Calculated properties

Crystal, Symmetry, System, expt., Theory, Result
tetragonal Ca4Hf3O10, "I4/mmm, No. 139", with the lattice vectors of Sr4Hf3O10, -, MGGAC, harmonic average of the effective mass of holes over crystal directions 1.450 m_0
rhombohedral Au5Ge, "R32, No. 155", -, -, GGA-PBEsol, formation energy 0.02 eV atom⁻¹
tetragonal Zr4Ti4Ag3Hg, "I4mm, No. 107", -, -, rVV10, V/N 19.8 A^3/atom
Sn3HgS4, P-43m, -, -, HSE, V/N 32.1 A^3/atom
orthorhombic Sr4TaSbN2O6, "Amm2, No. 38", -, -, SevenNet-0+D3(BJ) (machine-learned potential), V/N 14.9 A^3/atom
tetragonal Ba2LuRuO6, "P4/mmm, No. 123", -, "Ba2LuRuO6 (Fm-3m): ordered moment = 2.06 μB (powder, for Ru, neutron diffraction)", HSE, largest on-site spin moment 2.113 Bohr magnetons
monoclinic NiPtTe10, "C2/m, No. 12", "biaxially strained by +2% in the (001) plane, cell otherwise fixed", -, HISS, density of states within about 0.4 eV of the Fermi energy 0.284 states/eV per atom
rhombohedral Ca2MnBr6, "R-3, No. 148", -, -, vdW-DF-C09, largest on-site spin moment 4.611 Bohr magnetons
orthorhombic ZrPdSi, "Pnma, No. 62", under biaxial strain of +4.5% in the (001) plane, -, HISS, computed band gap 0.00 eV
WMo2ReS8, -, "two-dimensional crystal, +2% uniaxial strain along the shortest lattice vector, other dimensions fixed", -, LDA, computed band gap 0.00 eV
rhombohedral MgCd2ZnTe4, "R3m, No. 160", "biaxially strained by -2.25% in the (0001) plane, cell otherwise fixed", -, r²SCAN, electron effective mass 0.13 m_0
Zn6S5Te, R3, -, -, WC, V/N 21.0 A^3/atom